Simulation summary

| formula | space group | case | experiment | functional | remark | result |
|---|---|---|---|---|---|---|
| KLaTi2O6 | #38 | neutral vacant O site (Va_O) (site 3 of 3), 30-site supercell | - | DFT (PBE) | - | maximum site-projected spin moment 0.008 μ_B |
| Co3Pd2 | #139 | (110) surface plane, film 7.4 angstroms in thickness | - | DFT (PBEsol) | - | WF 4.9 eV |
| Ga3Al3AsP5 | #8 | - | - | SevenNet-l3i5 (machine-learned potential) | - | longitudinal wave velocity of the polycrystalline aggregate 6.176 km s⁻¹; aggregate shear-wave velocity V_S 3.392 km s⁻¹; Debye temperature from elastic wave velocities 406.8 K |
| CoAl6 | #71 | (010) surface plane, film 9.4 angstroms in thickness | - | DFT (r2SCAN) | doubtful: it includes the strain energy of another functional's geometry | specific surface energy 1.4 J m-2 |
| PbSiGe2 | #156 | (11-20) surface plane, film 6.3 angstroms in thickness | - | DFT (LDA) | - | N(E) within ~0.2 eV of E_F 0.546 states/eV per atom |
| pseudobrookite magnesium dititanate | - | (001) surface plane, film 15.0 angstroms in thickness | - | rigid-ion Morse (force field) | - | specific surface energy 1.4 J m-2 |
| Ta2W2GeSi7 | #8 | neutral interstitial N (N_i), 36-site supercell, all Δμ = 0 relative to the elemental phases | - | PET-OMat-S (machine-learned potential) | - | E_f 1.6 eV |
| ScFeCl6 | - | isolated sheet | - | DFT (PBE) | - | in-plane ⟨Y_2D⟩ 20.05 N/m; maximum site-projected spin moment 3.867 μ_B |
| ordered NiSi0.5Ge0.5 | #26 | (010) surface plane, film 5.8 angstroms in thickness | - | DFT (PBE) | - | average nearest-neighbor distance ⟨d_NN⟩ 2.284 Å; film thickness measured between the outermost atomic centers 4.301 Å; minimum distance between any two atoms 2.234 Å |
| YCBr | C2/m | - | a = 6.953 Å (on the paper's own axes) | PBE+D3(BJ) | - | cell length a 6.935 Å; lattice constant b 3.750 Å; cell length c 9.930 Å |
| Au3CuSn4 | #12 | (100) surface plane, film 16.1 angstroms in thickness | - | revPBE+D3(BJ) | - | N(E) within ~0.2 eV of E_F 0.440 states/eV per atom |
| W3MoS6Se2 | Cm | - | - | MACE-MPA-0+D3(BJ) (machine-learned potential) | - | arithmetic mean of the Voigt and Reuss shear moduli 43.85 GPa; Young's modulus (Voigt–Reuss–Hill average) 107.6 GPa; VRH Poisson's ratio 0.227 |
| PtInGa | F-43m | (110) surface, 8.8 Å film | - | DFT (PBE) | - | average nearest-neighbor distance ⟨d_NN⟩ 2.622 Å; film thickness measured between the outermost atomic centers 7.163 Å; minimum distance between any two atoms 2.543 Å |
| TiWSi4 | #38 | (010) surface plane, film 10.0 angstroms in thickness | - | DFT (PBEsol) | - | average nearest-neighbor distance ⟨d_NN⟩ 2.521 Å; film thickness measured between the outermost atomic centers 8.884 Å; minimum distance between any two atoms 2.442 Å |
| Al2PAs | P3m1 | (11-20) surface, 5.9 Å film | - | PBE+D3 | - | electron affinity χ 4.3 eV |
| LiCuTi4S8 | #216 | - | - | AM05 | - | maximum phonon frequency at Γ (simulation cell) 458.9 cm-1; mixing enthalpy with respect to Fd-3m LiTi2S4 and Fd-3m CuTi2S4 3.457 meV per atom |
| B2 MgAu | Pm-3m | neutral Mg vacancy, 32-atom cell, Mg-rich | - | DFT (r2SCAN) | doubtful: it includes the strain energy of another functional's geometry | E_f 1.8 eV |
| ordered Hg0.5Zn0.5Se | #160 | (11-20) surface plane, film 10.4 angstroms in thickness | - | WC | doubtful: it includes the strain energy of another functional's geometry | specific surface energy 0.2 J m-2 |
| ZrCl4 | P2/c | - | formation enthalpy -980.5 kJ/mol (single crystal, 298 K) | optB88-vdW | - | formation energy per atom -2.2 eV per atom |
| ε-cobalt monosilicide | - | Ga-on-Si substitution (Ga_Si), 1-in-16 replacement | - | DFT (PBE) | doubtful | total magnetization of the cell 0.418 μ_B; maximum site-projected spin moment 0.036 μ_B |
| Fe3Ge | #221 | (111) surface plane, film 8.4 angstroms in thickness | - | DFT (LDA) | - | magnetic moment per atom 1.8 μB/atom |
| CuYOS | #160 | (11-20) surface plane, film 11.4 angstroms in thickness | - | DFT (r2SCAN) | - | VBM depth below vacuum 4.0 eV |
| 3R-silver indium oxide | - | (11-20) surface plane, film 4.9 angstroms in thickness | - | DFT (PBEsol) | - | average nearest-neighbor distance ⟨d_NN⟩ 2.041 Å; film thickness measured between the outermost atomic centers 3.274 Å; minimum distance between any two atoms 2.011 Å |
| LaCu2 | #191 | (10-11) surface plane, film 13.2 angstroms in thickness | - | DFT (PBEsol) | - | specific surface energy 1.1 J m-2 |
| HfVO4 | #31 | Sb-on-vanadium substitution (Sb_V), 1-in-4 replacement | - | DFT (PBE) | - | substitutional energy 3.0 eV |
| ferroelectric LiTaO3 | R3c | - | band gap 4.7 eV | rVV10 | - | calculated band gap 3.8 eV |
| tetragonal Nb4N3 | - | O-on-N substitution (O_N) (site 1 of 2), dopant: O, 16.7% | - | PBE+D2 | - | N(E) within ~0.4 eV of E_F 0.373 states/eV per atom |
| BiSb5Se3Te6 | #8 | isolated sheet, thickness 1 layer | - | PBE+D3(BJ) | - | average nearest-neighbor distance ⟨d_NN⟩ 2.976 Å; vertical height h between the lowest and highest atoms 7.163 Å; cell length a 4.173 Å; lattice constant b 21.70 Å |
| Ru (ruthenium) | - | film, in (10-10) orientation,, thickness ~12 Å, Co replacing the outermost Ru atoms | - | AM05 | - | WF 4.8 eV |
| MgCdZnO3 | #156 | - | - | DFT (PBE) | - | cell length a 3.138 Å; cell length c 7.793 Å; D_calc 6.251 g/cc; average nearest-neighbor distance ⟨d_NN⟩ 2.192 Å; minimum distance between any two atoms 2.150 Å |
| bcc iron | - | (001) surface plane, film 12.9 angstroms in thickness | Fe (δ, Im-3m): mean surface energy 2.22 J/m² (high temperature, near melting point) | PET-OMat-S (machine-learned potential) | - | specific surface energy 2.7 J m-2 |
| GaAlP2 | R3m | (11-20) surface, 7.8 Å film | - | DFT (PBE) | - | specific surface energy 0.8 J m-2 |